Calculations on CuAlO2 in P3m1 with MACE-MPA-0 (machine-learned potential) yield a formation energy from the elements of -1.79 eV atom⁻¹. Calculations on CdHgZnSe$_3$ in P3m1, #156 with PBEsol+D3 (remark: doubtful: it includes the strain energy of another functional's geometry) yield a formation energy from the elements of -0.42 eV atom⁻¹. Calculations on CdI2-type FeBr$_2$ (ε_[11$\bar{2}$0] = -2%, uniaxial) with r2SCAN+rVV10 yield a net magnetization of 1.33 μB/atom. Experiment gives unstrained FeBr2 (P-3m1) a saturation moment per atom of 1.416 μB (in a saturating field, 4.2 K, magnetization above the metamagnetic transition at 3.15 T). With MACE-MPA-0 (machine-learned potential), we obtain for AgScOS in P3m1, #156 a bulk modulus B of 71 GPa.